Simulation summary

CePbAl2O6 (R32), -1.2% biaxial strain in the (0001) plane by SevenNet-l3i5 (machine-learned potential) → volume 10.9 Å³/atom
GaAl3Sb4 (Cc) by SevenNet-l3i5 (machine-learned potential) → volume 30.1 Å³/atom
RhCoAl2 (C2/m) by PW91 (remark: not the ground state) → volume 13.5 Å³/atom
SbB7N8 (Imm2) by PBE+D3(BJ) → volume 10.1 Å³/atom
CuZr (Cm) by DFT (PBEsol) → volume 16.9 Å³/atom
Pt2Ni2SiGe3 (Pm), +3% biaxial strain in the (001) plane by DFT (PBE) → volume 15.5 Å³/atom
Y2GeSiO7 (C2/m), C2/m order with 0% unlike pairs by SevenNet-l3i5+D3(BJ) (machine-learned potential) → volume 13.7 Å³/atom
MgLi2 (Fd-3m), +2% biaxial strain in the (001) plane by DFT (LDA) → volume 18.9 Å³/atom
Ni5Al3 (Cmmm) by DFT (PBE) → volume 11.7 Å³/atom
ZnGeO2 (P4/nmm) by DFT (LDA) → volume 12.7 Å³/atom
IrCu2Al3 (Cmmm), +3.6% biaxial strain in the (001) plane by DFT (r2SCAN) → volume 13.6 Å³/atom
NbRu (P4/mmm), at 12 GPa by DFT (PBEsol) → volume 14.8 Å³/atom [expt.: NbRu (P4/mmm) at ambient pressure: volume = 15.21 Å³/atom (diffraction)]
CoIrAl5 (Cm) by DFT (PBE) → volume 14.3 Å³/atom
Hf5C4N (R-3m), +2.4% biaxial strain in the (0001) plane by DFT (PBEsol) → volume 12.5 Å³/atom
RbAgF3 (Pm-3m), +0.5% uniaxial strain along [111] by DFT (PBEsol) → volume 16.3 Å³/atom [expt.: unstrained RbAgF3 (I4/mcm): volume = 16.94 Å³/atom (diffraction)]
ilmenite-type CdSnO3 by DFT (PBEsol) → volume 13.1 Å³/atom
PbCd2S3 (Cc) by DFT (PBEsol) → volume 27.2 Å³/atom
Sr2SnS4 (Ama2) by DFT (PBEsol) → volume 26.2 Å³/atom [expt.: volume = 26.61 Å³/atom (diffraction)]
Ga2TeSe (P-6m2), at 8 GPa by PBE+D3(BJ) → volume 23.2 Å³/atom
rutile GeO2 (P4_2/mnm), +1% biaxial strain in the (001) plane by DFT (PBEsol) → volume 9.6 Å³/atom [expt.: unstrained GeO2 (P42/mnm): volume = 9.26 Å³/atom (diffraction)]
zinc-blende GaAs (F-43m), +1.5% biaxial strain in the (001) plane by RPBE → volume 25.1 Å³/atom [expt.: unstrained GaAs (F-43m): volume = 22.59 Å³/atom (diffraction)]
PbSnAs2 (R3m) by DFT (LDA) → volume 31.8 Å³/atom
Ba5Ni2CrO10 (I4/mmm) by PBE+U → volume 16.2 Å³/atom
SnGeO2 (Pmn21) by rev-vdW-DF2 → volume 18.1 Å³/atom